DFT results

## trigonal PoSbBr [P3m1], substitutional Bi on the Po site, 1 in 9
r2SCAN+D3(BJ) results
lattice parameter a: 4.239 Å
unit-cell edge length c: 6.537 Å
average bond length at the dopant site (3 nearest neighbors): 3.001 Å
ΔV/V (per-atom volumes): -1.591 %

## monoclinic ordered GaSe0.5S0.5 [P2/m]
r2SCAN+D3(BJ) results
lattice parameter a: 6.357 Å
cell parameter along the b axis: 3.680 Å
unit-cell edge length c: 8.167 Å
crystal density: 4.495 g/cm³
mean distance to the closest neighbouring atom: 2.363 Å
conventional unit cell angle β: 104.4 °

## K2NiF4-type dibarium stannate, substitutional P on the O site (next to 2 Sn), 1 in 20
HSE06 hybrid DFT results
lattice parameter a: 4.259 Å
unit-cell edge length c: 13.25 Å
average bond length at the dopant site (2 nearest neighbors): 2.411 Å
ΔV/V (per-atom volumes): 5.126 %

## PdNi2 [Immm], Pt substituting for Ni, 25% Pt
DFT (PBEsol) results
lattice parameter a: 2.631 Å
cell parameter along the b axis: 3.658 Å
unit-cell edge length c: 7.935 Å
average bond length at the dopant site (12 nearest neighbors): 2.624 Å
ΔV/V (per-atom volumes): 6.989 %

## monoclinic AlB3N3As [Pm], substitutional O on the N site (site 3 of 3), 1 in 12
r2SCAN meta-GGA results
lattice parameter a: 4.992 Å
cell parameter along the b axis: 2.707 Å
unit-cell edge length c: 6.103 Å
average bond length at the dopant site (3 nearest neighbors): 1.552 Å
ΔV/V (per-atom volumes): 0.125 %

## tetragonal CaAl2Te4 [I422], substitutional As on the Te site, 1 in 16
r2SCAN meta-GGA results
lattice parameter a: 8.115 Å
unit-cell edge length c: 6.704 Å
average bond length at the dopant site (2 nearest neighbors): 2.432 Å
ΔV/V (per-atom volumes): -1.815 %

## orthorhombic IrIn5 [Pmma]
r2SCAN meta-GGA results
lattice parameter a: 8.877 Å
cell parameter along the b axis: 4.157 Å
unit-cell edge length c: 7.422 Å

## NiCr2O4 [I41/amd], Fe substituting for Ni, 1 in 4
DFT (PBEsol) results
lattice parameter a: 5.851 Å
unit-cell edge length c: 8.215 Å
average bond length at the dopant site (4 nearest neighbors): 1.943 Å
ΔV/V (per-atom volumes): 1.602 %

## Ti3Rh2Au [P4/mmm], Mn substituting for Ti (next to 8 Rh and 4 Ti), 1 in 12
r2SCAN meta-GGA results
lattice parameter a: 2.942 Å
unit-cell edge length c: 10.71 Å
average bond length at the dopant site (12 nearest neighbors): 2.742 Å
ΔV/V (per-atom volumes): -0.553 %

## Zr4Bi2Sb [I-42d], Cd substituting for Sb, 1 in 4
r2SCAN meta-GGA results
lattice parameter a: 8.742 Å
unit-cell edge length c: 8.797 Å
average bond length at the dopant site (8 nearest neighbors): 3.041 Å
ΔV/V (per-atom volumes): -0.255 %

## tetragonal ordered Ir3In0.5Al0.5 [P4/mmm]
r2SCAN meta-GGA results
lattice parameter a: 3.895 Å
unit-cell edge length c: 7.782 Å

## trigonal ordered PtS0.25Se1.75 [P3m1], substitutional Br on the Se site (site 1 of 7), 1 in 21
r2SCAN+D3(BJ) results
lattice parameter a: 3.711 Å
unit-cell edge length c: 20.93 Å
average bond length at the dopant site (3 nearest neighbors): 2.652 Å
ΔV/V (per-atom volumes): 0.279 %

## monoclinic Pt2Te3 [C2/m]
DFT (PBEsol) results
lattice parameter a: 6.946 Å
cell parameter along the b axis: 4.013 Å
unit-cell edge length c: 16.95 Å
crystal density: 10.97 g/cm³
mean distance to the closest neighbouring atom: 2.653 Å
Pt–neighbour distance averaged over the 6 closest atoms: 2.674 Å

## tetragonal Ba3VO5 [I4/mcm], substitutional Sr on the Ba site (10-fold site), 1 in 12
r2SCAN meta-GGA results
lattice parameter a: 7.251 Å
unit-cell edge length c: 11.88 Å
average bond length at the dopant site (10 nearest neighbors): 3.021 Å
ΔV/V (per-atom volumes): -0.532 %

## 2H-molybdenum(IV) telluride [P63/mmc], substitutional vanadium on the Mo site, 1 in 8
r2SCAN+rVV10 results
lattice parameter a: 3.552 Å
unit-cell edge length c: 14.08 Å
average bond length at the dopant site (6 nearest neighbors): 2.682 Å
ΔV/V (per-atom volumes): -0.148 %

## orthorhombic BaPbHf2O6 [Imm2], substitutional F on the O site (site 1 of 3), 1 in 18
DFT (PBEsol) results
lattice parameter a: 5.858 Å
cell parameter along the b axis: 8.328 Å
unit-cell edge length c: 5.857 Å
average bond length at the dopant site (2 nearest neighbors): 2.183 Å
ΔV/V (per-atom volumes): 0.071 %

## hexagonal NbSe2 (niobium(IV) selenide) [P63/mmc], substitutional Sc on the Nb site (site 2 of 2), 1 in 12
r2SCAN+D3(BJ) results
lattice parameter a: 3.498 Å
unit-cell edge length c: 24.93 Å
average bond length at the dopant site (6 nearest neighbors): 2.682 Å
ΔV/V (per-atom volumes): 1.351 %

## orthorhombic Zr2Ti4VN7 [Imm2], substitutional C on the N site (site 2 of 7), 14.3% C
r2SCAN meta-GGA results
lattice parameter a: 3.068 Å
cell parameter along the b axis: 4.368 Å
unit-cell edge length c: 21.48 Å
average bond length at the dopant site (6 nearest neighbors): 2.174 Å
ΔV/V (per-atom volumes): 0.985 %

## Ca6Zn5Ga [Cmmm]
r2SCAN meta-GGA results
lattice parameter a: 5.148 Å
cell parameter along the b axis: 15.47 Å
unit-cell edge length c: 7.340 Å
crystal density: 3.619 g/cm³
mean distance to the closest neighbouring atom: 3.156 Å
shortest interatomic distance: 3.146 Å

## orthorhombic Ag2SnTe3 [Cmc21]
HSE06 hybrid DFT results
lattice parameter a: 13.69 Å
cell parameter along the b axis: 7.910 Å
unit-cell edge length c: 7.507 Å
crystal density: 5.862 g/cm³
mean distance to the closest neighbouring atom: 2.764 Å
shortest interatomic distance: 2.726 Å

## Ir3Ge7-type trimolybdenum heptaantimonide
r2SCAN meta-GGA results
lattice parameter a: 9.620 Å
measured: a = 9.569 Å (cubic Ir3Ge7-type, 300 K, powder X-ray diffraction)

## tetragonal YRhAu2 [I4/mmm]
r2SCAN meta-GGA results
lattice parameter a: 4.010 Å
unit-cell edge length c: 9.040 Å
crystal density: 13.38 g/cm³
mean distance to the closest neighbouring atom: 2.835 Å
shortest interatomic distance: 2.835 Å

## orthorhombic K2LiAlP2 [Ibam], substitutional Cd on the Li site, 1 in 4
r2SCAN meta-GGA results
lattice parameter a: 6.261 Å
cell parameter along the b axis: 14.74 Å
unit-cell edge length c: 6.142 Å
average bond length at the dopant site (4 nearest neighbors): 2.718 Å
ΔV/V (per-atom volumes): 2.714 %

## delafossite PdCoO2 [R-3m], B substituting for Co, 1 in 7
r2SCAN meta-GGA results
lattice parameter a: 2.802 Å
unit-cell edge length c: 17.91 Å
average bond length at the dopant site (6 nearest neighbors): 1.972 Å
ΔV/V (per-atom volumes): -0.790 %

## tetragonal Ti4Rh5Cu [P4/mmm], substitutional Co on the Cu site, 1 in 4
DFT (PBEsol) results
lattice parameter a: 3.116 Å
unit-cell edge length c: 14.48 Å
average bond length at the dopant site (10 nearest neighbors): 2.627 Å
ΔV/V (per-atom volumes): -0.034 %

## Sc2Hf2Co3 [R-3m]
r2SCAN meta-GGA results
lattice parameter a: 4.398 Å
unit-cell edge length c: 21.10 Å
crystal density: 8.788 g/cm³
mean distance to the closest neighbouring atom: 2.635 Å
shortest interatomic distance: 2.608 Å

## rhombohedral Ca4N2ClI [R-3m], substitutional O on the N site, 1 in 8
r2SCAN meta-GGA results
lattice parameter a: 3.725 Å
unit-cell edge length c: 41.22 Å
average bond length at the dopant site (6 nearest neighbors): 2.507 Å
ΔV/V (per-atom volumes): -0.969 %

## tetragonal Zr4RuRh [P4/mmm]
r2SCAN meta-GGA results
lattice parameter a: 3.296 Å
unit-cell edge length c: 10.57 Å

## rhombohedral Hf4Zr3C7 [R3m]
r2SCAN meta-GGA results
lattice parameter a: 3.303 Å
unit-cell edge length c: 56.65 Å

## Cu3Au-type PtNi3, substitutional Ir on the Pt site, 1 in 8
r2SCAN meta-GGA results
lattice parameter a: 3.622 Å
average bond length at the dopant site (12 nearest neighbors): 2.545 Å
ΔV/V (per-atom volumes): -0.138 %

## monoclinic Sr2InSbO6 [C2/m]
r2SCAN meta-GGA results
lattice parameter a: 9.905 Å
cell parameter along the b axis: 5.730 Å
unit-cell edge length c: 5.787 Å

## triclinic K2N2O5 [P1], substitutional F on the O site (site 2 of 5), 1 in 20
HSE06 hybrid DFT results
lattice parameter a: 4.580 Å
cell parameter along the b axis: 5.285 Å
unit-cell edge length c: 7.099 Å
⟨dNN⟩ at the dopant site: 2.212 Å
ΔV/V (per-atom volumes): 0.927 %